Computed values

1. Zr2ZnAl, (010) film, about 8 Å thick (on the ordered crystal's own axes): HSE06 theoretical bandgap 0.0 eV
2. ScHI₂ [Cmcm, No. 63]: B3LYP theoretical bandgap 3.4 eV
3. PtNi2Sn4 [R-3m]: PBEsol theoretical bandgap 0.0 eV
4. Ag2Zn8Ga [C2/m], (100) surface, 6.7 Å film: HSE06 theoretical bandgap 0.0 eV
5. BiMnSr₂O₆ [C2/m, No. 12]: HSE06 theoretical bandgap 0.0 eV
6. (112̄0) LiO surface [P6̄m2, No. 187], film 7.8 angstroms in thickness: HSE12 theoretical bandgap 4.3 eV [experimental value: bulk LiO (P63/mmc): optical gap 3.0 eV (powder, 295 K, UV/Vis diffuse reflectance)]
7. (100) Rh₂LaP₂ surface [P4/nmm, No. 129], film 10.4 angstroms in thickness: vdW-DF3-opt2 theoretical bandgap 0.0 eV
8. Sc4Te3Se3 [C2]: AM05 theoretical bandgap 0.6 eV
9. (110) Bi₂Ni₃Te₂ surface [C2/m, No. 12], film 11.3 angstroms in thickness: HISS theoretical bandgap 0.0 eV
10. (100) Sn₂BaRb₂Se₄ surface [C2/m, No. 12], film 8.1 angstroms in thickness: HSE12 theoretical bandgap 2.3 eV
11. (112̄0) Au₂GeSb surface [R3̄m, No. 166], film 5.9 angstroms in thickness: HSE06 theoretical bandgap 0.0 eV
12. Zn2Sn2P2BiSb [P1]: HSE06 theoretical bandgap 0.6 eV